1. LiSr5Ag5Mn(AsO4)6 (P1, no. 1): hybrid DFT (HSE06) calculated min. direct gap 2.59 eV
2. LiF2 (Pnnm, no. 58): hybrid DFT (HSE06) calculated min. direct gap 4.10 eV
3. MgTa2F12·2H2O (P-1, no. 2), no spin: r2SCAN+rVV10 calculated min. direct gap 5.63 eV
4. KMgBi (P4/nmm): hybrid DFT (HSE06) calculated min. direct gap 0.98 eV, calculated E_g (with SOC) 0.37 eV [expt.: band gap 0.02 eV (single crystal, 5.2 K, scanning tunnelling spectroscopy)]
5. SiO2 (C2/m): hybrid DFT (HSE06) calculated min. direct gap 7.28 eV [expt.: SiO2 (P42/mnm): optical gap 8.75 eV (single crystal, 290 K, optical absorption threshold)]
6. RbYTe2 (R-3m): hybrid DFT (HSE06) calculated min. direct gap 2.97 eV, calculated E_g (with SOC) 1.70 eV
7. CuTaO3 (P21/c, no. 14), no spin: r2SCAN+U+rVV10 calculated min. direct gap 2.48 eV [expt.: CuTaO3 (R-3c): band gap 2.23 eV (powder, diffuse reflectance)]
8. Ba2ZrNbO6 (R-3, no. 148): hybrid DFT (HSE06) calculated min. direct gap 2.15 eV
9. Sr3MnGe2O9 (P-3m1, no. 164): hybrid DFT (HSE06) calculated min. direct gap 2.41 eV
10. Be3Hf2O7 (P-421m, no. 113): hybrid DFT (HSE06) calculated min. direct gap 5.60 eV
11. Lu2Si2O7 (P41212, no. 92): hybrid DFT (HSE06) calculated min. direct gap 7.14 eV, calculated E_g (with SOC) 7.02 eV [expt.: Lu2Si2O7 (C2/m): optical gap 7.15 eV (10 K, exciton peak in synchrotron VUV luminescence excitation)]
12. LaNbO4 (I41/amd, no. 141): hybrid DFT (HSE06) calculated min. direct gap 5.85 eV [expt.: LaNbO4 (C2/c): optical gap 4.35 eV (from a fit that allows for excitons, at an unstated temperature, by diffuse reflectance, on a powder)]
13. LiSrAs (P63/mmc, no. 194): hybrid DFT (HSE06) calculated min. direct gap 1.94 eV, calculated E_g (with SOC) 1.80 eV
14. Ac2Ti2O7 (Cmc21): DFT (r2SCAN) calculated min. direct gap 3.33 eV
15. Sr2ThSi4O12 (P4/nbm, no. 125): hybrid DFT (HSE06) calculated min. direct gap 6.41 eV, calculated E_g (with SOC) 6.41 eV
16. SiP (C2/m): hybrid DFT (HSE06) calculated min. direct gap 2.30 eV, density ρ 2.07 g/cm3, decomposition energy ΔE_d (compound minus competing phases) -66 meV atom⁻¹ [expt.: SiP (Cmc21): band gap 1.71 eV, density 2.4 g/cm³ (powder)]
17. CaLaAlSiN4 (Pca21, no. 29): hybrid DFT (HSE06) calculated min. direct gap 3.66 eV, calculated E_g (with SOC) 3.65 eV, density ρ 4.60 g/cm3, decomposition energy ΔE_d (compound minus competing phases) 96 meV atom⁻¹
18. Ba2Mg2CuP3 (P63/mmc, no. 194): hybrid DFT (HSE06) calculated min. direct gap 1.63 eV
19. Mg6Ge9N16 (P1): r2SCANh calculated min. direct gap 2.95 eV, density ρ 4.63 g/cm3, decomposition energy ΔE_d (compound minus competing phases) 50 meV atom⁻¹
20. BiScO3 (Pnma, no. 62): hybrid DFT (HSE06) calculated min. direct gap 3.45 eV
21. α-Ga2O3 (R-3c, no. 167): hybrid DFT (HSE06) calculated min. direct gap 4.88 eV [expt.: smallest direct gap 5.32 eV (corundum)]
22. alpha-NiMoO4 (C2/m, no. 12): hybrid DFT (HSE06) calculated min. direct gap 4.09 eV, calculated E_g (with SOC) 4.05 eV [expt.: smallest direct gap 2.99 eV (single crystal, 295 K, optical absorption), optical gap 2.81 eV (powder, UV-Vis diffuse reflectance)]
23. BiMgSbO6 (P42nm, no. 102): hybrid DFT (HSE06) calculated min. direct gap 1.83 eV, calculated E_g (with SOC) 1.87 eV
24. Al7Sb3Te7 (R3, no. 146): hybrid DFT (HSE06) calculated min. direct gap 2.49 eV, calculated E_g (with SOC) 2.34 eV
25. Ge2AsP (P63mc, no. 186): hybrid DFT (HSE06) calculated min. direct gap 1.79 eV, calculated E_g (with SOC) 1.09 eV, density ρ 4.11 g/cm3, decomposition energy ΔE_d (compound minus competing phases) 26 meV atom⁻¹
26. chalcopyrite AgAlSe2: r2SCAN+rVV10 calculated min. direct gap 1.77 eV [expt.: band gap 2.55 eV (chalcopyrite)]
27. NaAlTe2 (Pna21, no. 33): hybrid DFT (HSE06) calculated min. direct gap 3.06 eV, calculated E_g (with SOC) 2.74 eV
28. Ag2HgGeSe4 (I-4, no. 82): hybrid DFT (HSE06) calculated min. direct gap 0.81 eV, calculated E_g (with SOC) 0.71 eV
29. RbBe2I5 (P31m): hybrid DFT (HSE06) calculated min. direct gap 4.71 eV
30. La2InSbN2 (R3m, no. 160): hybrid DFT (HSE06) calculated min. direct gap 1.65 eV, calculated E_g (with SOC) 1.11 eV, density ρ 6.27 g/cm3, decomposition energy ΔE_d (compound minus competing phases) 16 meV atom⁻¹
31. HgCdTeSe (R3m, no. 160): hybrid DFT (HSE06) calculated min. direct gap 0.40 eV
32. SbB3O6 (P212121): hybrid DFT (HSE06) calculated min. direct gap 5.72 eV